Q: What does r2SCAN meta-GGA give for bismuth incorporated on the silver sublattice in tetragonal AgInSe2 (1 out of 8) (remark: doubtful: two programs disagree under PBEsol)?
A: The c is 11.77 Å.

Q: What does r2SCAN meta-GGA give for Si substituting for Ga in CdGa2O4 [P-42m] (1 in 8)?
A: The c is 5.275 Å, the mean distance between the dopant and its 4 nearest neighbours is 1.648 Å and the ΔV_atom/V_atom is -0.279 %.

Task: estimate the r2SCAN meta-GGA result for Se substituting for O in AgSO4 [I-4] (1 in 16).
Answer: c 5.249 Å, average distance from the impurity site to its closest neighbour 2.295 Å and ΔV_atom/V_atom 12.43 %

Task: estimate the r2SCAN meta-GGA result for Al substituting for As (4-fold site) in YCuAs2 [C2/m] (1 in 16).
Answer: c 10.14 Å, mean distance between the dopant and its 4 nearest neighbours 2.416 Å and ΔV_atom/V_atom 0.827 %

Q: What does r2SCAN meta-GGA give for sulfur incorporated on the antimony sublattice in tetragonal K2CaCdSb2 [P-4m2, no. 115] (1 out of 8)?
A: The c is 8.363 Å, the mean distance between the dopant and its 4 nearest neighbours is 3.050 Å and the ΔV_atom/V_atom is -1.430 %.

Q: What does r2SCAN meta-GGA give for Be substituting for Cu (4-fold site) in Cu4O3 [I41/amd] (12.5% Be)?
A: The c is 9.766 Å, the mean distance between the dopant and its 4 nearest neighbours is 1.835 Å and the ΔV_atom/V_atom is -3.464 %.

Task: estimate the r2SCAN meta-GGA result for Sn substituting for Bi in Ga2SbBi [P-4m2] (1 in 8) (remark: doubtful).
Answer: c 6.281 Å

Q: What does DFT (PBEsol) give for monoclinic ZrW2O8 [C2/m, no. 12] (remark: doubtful)?
A: The c is 6.518 Å and the β angle of the conventional unit cell is 100.7 °.

Task: estimate the HSE06 hybrid DFT result for trigonal SrH12O6Cl2 [P321, no. 150] (remark: doubtful: two programs disagree under PBEsol).
Answer: c 4.213 Å
In the lab, it shows a = 7.9, c = 4.1 Å.

Task: estimate the r2SCAN+D3(BJ) result for phosphorus incorporated on the sulfur sublattice in monoclinic NiN2S2 [C2/m, no. 12] (x_P = 25%) (remark: doubtful).
Answer: c 9.100 Å and ΔV_atom/V_atom 1.068 %

Task: estimate the DFT (PBEsol) result for orthorhombic La2Rh3PdGa4 [C222, no. 21].
Answer: c 10.27 Å

Q: What does r2SCAN+rVV10 give for selenium incorporated on the bismuth sublattice in alpha-Bi2Te3 (x_Se = 25%)?
A: The c is 29.71 Å, the mean distance between the dopant and its 6 nearest neighbours is 3.149 Å and the ΔV_atom/V_atom is -3.710 %.

Task: estimate the DFT (PBEsol) result for antimony incorporated on the titanium sublattice in tetragonal TiS2 [I4_1/amd, no. 141] (1 out of 8).
Answer: c 9.748 Å, mean distance between the dopant and its 6 nearest neighbours 2.564 Å and ΔV_atom/V_atom 4.111 %

Q: What does DFT (PBEsol) give for Rb7Au5O2 [Immm]?
A: The c is 16.54 Å.
When Rb7Au5O2 (Immm) is measured, a = 5.685, b = 9.328, c = 16.647 Å (diffraction, on the paper's own axes).

Q: What does DFT (PBEsol) give for Sn substituting for S in famatinite Cu3SbS4 [I-42m] (12.5% Sn)?
A: The c is 10.94 Å, the mean distance between the dopant and its 4 nearest neighbours is 2.780 Å and the ΔV_atom/V_atom is 1.649 %.

Task: estimate the r2SCAN+rVV10 result for palladium incorporated on the copper sublattice in tetragonal TlCuS [P4/nmm, no. 129] (1 out of 8) (remark: doubtful).
Answer: c 8.370 Å

Q: What does r2SCAN meta-GGA give for hydrogen incorporated on the oxygen sublattice in corundum-type Ti2O3 [R-3c, no. 167] (x_H = 16.7%)?
A: The c is 14.03 Å, the mean distance between the dopant and its 4 nearest neighbours is 2.063 Å and the ΔV_atom/V_atom is 0.073 %.

Q: What does r2SCAN meta-GGA give for orthorhombic Hf4MoIr3 [Fmmm, no. 69]?
A: The c is 12.84 Å, the calculated density is 16.61 g cm⁻³, the average distance from each atom to its closest neighbor is 2.819 Å and the mean Hf–neighbor distance (14 nearest neighbors) is 3.011 Å.

Task: estimate the r2SCAN+D3(BJ) result for lead incorporated on the tellurium sublattice (3-fold site) in beta-As2Te3 [R-3m, no. 166] (1 out of 21) (remark: doubtful).
Answer: c 29.71 Å

Task: estimate the r2SCAN meta-GGA result for rhombohedral LaBiPbSnO6 [R3, no. 146] (remark: doubtful: two programs disagree under PBEsol).
Answer: c 14.49 Å

Q: What does DFT (PBEsol) give for orthorhombic Ba2Pd4InSn3 [C222, no. 21]?
A: The c is 10.67 Å.

Task: estimate the DFT (PBEsol) result for tantalum incorporated on the plutonium sublattice in rhombohedral SrPuO4 [R-3m, no. 166] (x_Ta = 25%).
Answer: c 18.02 Å, mean distance between the dopant and its 2 nearest neighbours 1.933 Å and ΔV_atom/V_atom 0.409 %

Task: estimate the r2SCAN meta-GGA result for gold incorporated on the platinum sublattice in tetragonal CoPtNiAl3 [P4/mmm, no. 123] (1 out of 8) (remark: doubtful: the cells may differ in a second way, such as a distortion that only some of them made, so their differences needn't come from the stated change).
Answer: c 18.82 Å, mean distance between the dopant and its 14 nearest neighbours 2.853 Å and ΔV_atom/V_atom 0.853 %

Q: What does r2SCAN meta-GGA give for phosphorus incorporated on the sulfur sublattice in tetragonal Cd4MnS4Se [I-4, no. 82] (x_P = 25%)?
A: The c is 5.822 Å, the mean distance between the dopant and its 4 nearest neighbours is 2.473 Å and the ΔV_atom/V_atom is -1.321 %.

Q: What does r2SCAN meta-GGA give for Cd substituting for B in LiBC [P63/mmc] (1 in 18) (remark: doubtful: two programs disagree under PBEsol)?
A: The c is 7.049 Å, the mean distance between the dopant and its 3 nearest neighbours is 2.060 Å and the ΔV_atom/V_atom is 4.318 %.

Task: estimate the r2SCAN+rVV10 result for Se substituting for Hg in cinnabar (HgS) [P3221] (1 in 12).
Answer: c 9.760 Å, mean distance between the dopant and its 2 nearest neighbours 2.196 Å and ΔV_atom/V_atom 4.736 %

Task: estimate the DFT (PBEsol) result for Tl substituting for Al in ScFe4Ga4Al4 [I4/mmm] (25% Tl).
Answer: c 5.068 Å, mean distance between the dopant and its 12 nearest neighbours 2.822 Å and ΔV_atom/V_atom 5.410 %

Q: What does r2SCAN meta-GGA give for sulfur incorporated on the oxygen sublattice (next to 1 W) in rhombohedral Bi6WO12 [R-3, no. 148] (1 out of 24)?
A: The c is 9.468 Å and the ΔV_atom/V_atom is 3.608 %.

Task: estimate the r2SCAN meta-GGA result for lead incorporated on the titanium sublattice in hexagonal Ti3Al [P6_3/mmc, no. 194] (x_Pb = 8.33%).
Answer: c 4.649 Å, mean distance between the dopant and its 12 nearest neighbours 2.970 Å and ΔV_atom/V_atom 2.859 %

Task: estimate the r2SCAN meta-GGA result for niobium incorporated on the silicon sublattice in ThSi2-type YSi2 [I4_1/amd, no. 141] (1 out of 20).
Answer: c 14.54 Å, mean distance between the dopant and its 3 nearest neighbours 2.446 Å and ΔV_atom/V_atom 2.091 %

Task: estimate the r2SCAN meta-GGA result for silver incorporated on the iridium sublattice in tetragonal Ir4Cu [I4/m, no. 87] (x_Ag = 25%).
Answer: c 3.828 Å, mean distance between the dopant and its 12 nearest neighbours 2.735 Å and ΔV_atom/V_atom 3.513 %

Task: estimate the r2SCAN meta-GGA result for W substituting for Sn in Sn6SiO8 [I-4m2] (1 in 12).
Answer: c 10.43 Å, mean distance between the dopant and its 2 nearest neighbours 1.898 Å and ΔV_atom/V_atom -2.944 %